Computed values

Formula, Space group, Case, expt., Functional, Remark, Result
PtSr2O4, Cmmm, constrained to the Ca2PtO4 lattice, -, r2SCAN meta-GGA, -, computed smallest direct gap 1.429 eV
AuSiAs, R3m, -, -, WC, -, computed smallest direct gap 1.201 eV
high-temperature Ru2Ge3, -, "(001) biaxial strain, ε = +3%", "unstrained Ru2Ge3 (tetragonal high-temperature phase, P-4c2): band gap = 0.34 eV (high-temperature phase, gap derived from resistivity, resistivity vs temperature)", N12-SX, -, computed smallest direct gap 0.739 eV
Ga6PAs2Sb3, P3m1, -, -, HISS+SOC, doubtful: the gap is so narrow that the bands may be crossed or inverted, computed smallest direct gap 0.087 eV
InCu2LaO4, P-3m1, "(0001) biaxial strain, ε = -3%", -, AM05, -, computed smallest direct gap 0.784 eV
digallium triselenide, I4_1md, "(001) biaxial strain, ε = +2.4%", "unstrained Ga2Se3 (α, sphalerite, F-43m): smallest direct gap = 2.1 eV", HSE06 hybrid DFT, -, computed smallest direct gap 2.708 eV
wurtzite BeO, P63mc, -1% biaxial strain in the (10-10) plane, "unstrained BeO (wurtzite, P63mc): band gap = 10.6 eV", r2SCAN meta-GGA, -, computed smallest direct gap 8.667 eV
AgGeTaO5, C2/c, -, -, HSE06 hybrid DFT, -, computed smallest direct gap 4.055 eV
Nb2HfSrO8, P-3m1, constrained to the SrHfV2O8 lattice, -, HSE06 hybrid DFT, -, computed smallest direct gap 5.912 eV
wurtzite CdTe, P63mc, -1% uniaxial strain along [0001], "CdTe (P63mc): band gap = 1.47 eV (film, UV-Vis absorption)", SCAN, -, computed smallest direct gap 1.049 eV
ordered Hg0.25Zn0.75S, Amm2, -, -, HSE06 hybrid DFT, -, computed smallest direct gap 2.135 eV
rubidium iodide, F-43m, -, "RbI (rocksalt, Fm-3m): band gap = 6.1 eV", HSE06 hybrid DFT, -, computed smallest direct gap 4.859 eV
scheelite scandium orthovanadate, -, -, "ScVO4 (I41/amd): optical gap = 3.49 eV (77 K, lowest band of the luminescence excitation spectrum)", HSE03, -, computed smallest direct gap 3.646 eV
MoSSe, Cm, "(100) biaxial strain, ε = +0.75%", -, GW (G₀W₀@r2SCAN), -, computed smallest direct gap 1.922 eV
silicon dioxide, P2_1/c, -, "SiO2 (P42/mnm): optical gap = 8.75 eV (single crystal, 290 K, optical absorption threshold)", r2SCAN meta-GGA, -, computed smallest direct gap 6.327 eV
ordered BaSe0.5Te0.5, R-3m, -, -, HSE06 hybrid DFT, -, computed smallest direct gap 2.702 eV
AlGaBAs3, P3m1, "(0001) biaxial strain, ε = -1.5%", -, LC-ωPBE, -, computed smallest direct gap 6.037 eV
ordered WSe0.25Te1.75, Cm, -, -, rev-vdW-DF2, -, computed smallest direct gap 0.838 eV
AlScMgO4, Imma, -, -, DD-r2SCANH, -, computed smallest direct gap 7.643 eV
GaYSe3, P3m1, -, -, HSE06+D3(BJ), -, computed smallest direct gap 1.067 eV
elemental nitrogen, C222_1, under 3 GPa, "N2 (Pa-3): optical gap = 8.5 eV (film, 6 K, VUV absorption)", r2SCAN+D3(BJ)-ATM, -, computed smallest direct gap 7.647 eV
magnesium metasilicate ilmenite, -, -, "MgSiO3 (enstatite, Pbca): band gap = 8.8 eV (300 K, normal-incidence specular reflectance)", HSE06 hybrid DFT, -, computed smallest direct gap 8.301 eV
LiAgNaSb, P6_3mc, "(0001) biaxial strain, ε_∥ = +1%, ε_⊥ = 0", -, PBEsol0, -, "computed smallest direct gap 1.041 eV; energy relative to the unstrained cell 0.982 meV/atom; mean in-plane stress, positive in tension 0.957 GPa"
AgLiO, F-43m, -, -, HISS, -, computed smallest direct gap 0.894 eV; hole mass (harmonic mean over directions) 0.698 m_e
TeSeO6, R-3, uniaxially strained by -1.2% along [0001], -, AM05, -, computed smallest direct gap 1.338 eV
SnGe, P3m1, +1.5% biaxial strain in the (11-20) plane, -, HSE06 hybrid DFT, -, computed smallest direct gap 0.218 eV
Zn6SeTe5, R3, -, -, DD-PBE0, -, computed smallest direct gap 1.893 eV
RhAgS2, R3m, -, -, HSE06 hybrid DFT, -, computed smallest direct gap 1.827 eV; energy relative to the R-3m structure 48.13 meV/atom
Li2CsF3, Immm, constrained to the RbLi2F3 lattice, -, HSE06 hybrid DFT, -, computed smallest direct gap 9.594 eV
RhLiF4, Cmmm, uniaxially strained by +2.4% along [010], -, HSE06 hybrid DFT, -, "computed smallest direct gap 4.013 eV; energy relative to the unstrained cell 0.509 meV/atom; uniaxial stress, positive in tension 0.511 GPa"
potassium dichloroiodate(I), P6_3/mmc, -, -, HSE06 hybrid DFT, -, computed smallest direct gap 3.261 eV
vacancy-ordered double perovskite cesium hexabromotitanate, -, -, -, TM, -, computed smallest direct gap 1.681 eV